Calculations on BaPbO3 in R3m with DFT (PBEsol) (remark: doubtful; without LO-TO splitting) yield a highest phonon wavenumber at q = 0 (without LO–TO splitting) of 568 cm^-1.
Calculations on trigonal PtHfSSe3 in P3m1 (pressurized to 1.5 GPa) with HISS yield a calculated band gap E_g of 0.8 eV.
With DFT-LDA, we obtain for cubic Ni3Ti in Pm-3m (in the TiRh3 lattice) a density of states within about 0.2 eV of the Fermi energy of 0.989 states/eV per atom, an average Fermi velocity of 1.206 10⁵ m/s and a largest on-site spin moment of 0.000 Bohr magnetons.
Calculations on Cd5Cu in Pmmm (on the lattice of Ag5Cu) with hybrid DFT (HSE06) yield a calculated band gap E_g of 0.0 eV.
Calculations on triclinic CrTa2Ti2 in P-1 with DFT (r2SCAN) yield a calculated band gap E_g of 0.0 eV.
Calculations on Rb2NaInF6 in I4/m (+1.2% biaxial strain in the (110) plane) with DFT (r2SCAN) (remark: doubtful) yield a strain energy of 1.344 meV atom⁻¹ and a direction-averaged in-plane stress σ_ip (positive for tension) of 1.071 GPa.
With DFT (PBEsol), we obtain for orthorhombic hafnium digermanide in Fddd (in the TiGe2 lattice) an electron-phonon interaction constant lambda of 0.294 and a mean free path of electrons at 300 K of 14.73 nm.
Calculations on rock-salt CaTe in Fm-3m (+3% biaxial strain in the (110) plane) with MACE-MPA-0+D3(BJ) (machine-learned potential) yield an atomic volume of 32 Å³ per atom. In experiments on unstrained CaTe (Fm-3m), the volume is 31.93 Å³/atom (diffraction).
Calculations on YZrAs2 in R-3m with DFT (r2SCAN) yield a ΔE_f of -1.6 eV atom⁻¹.
With DFT (PBEsol), we obtain for rhombohedral Zn3SnSe4 in R3m a calculated band gap E_g of 0.3 eV.
Calculations on tetragonal Ag4Ni4Ge in I4/mmm with MACE-MPA-0 (machine-learned potential) (remark: without LO-TO splitting) yield a highest phonon wavenumber at q = 0 (without LO–TO splitting) of 201 cm^-1.
With hybrid DFT (HSE06), we obtain for TiGeO4 in I-4m2 (-2.4% biaxial strain in the (110) plane) an atomic volume of 11 Å³ per atom.
Calculations on orthorhombic ordered Ta0.5Nb0.5BiO5 in Amm2 with DFT (r2SCAN) yield a ΔE_f of -1.7 eV atom⁻¹.
Calculations on trigonal ordered Ge0.5Sn0.5VC in P3m1 (in the GeSi2C2Sn lattice) with DFT (r2SCAN) (remark: doubtful: the cells may be in different spin or electronic states, so their differences needn't come from the stated change) yield a density of states within about 0.2 eV of the Fermi energy of 0.678 states/eV per atom.
With DFT (r2SCAN), we obtain for tetragonal InRh2CaSi in I4mm (pressurized to 5 GPa) a lowest ω_opt(Γ) (< 0 if imaginary) of 126.5 cm^-1.
Calculations on cubic silver tetracyanoborate in P-43m (uniaxial [111] strain of +0.75%) with DFT-LDA yield a calculated direct band gap of 4.293 eV.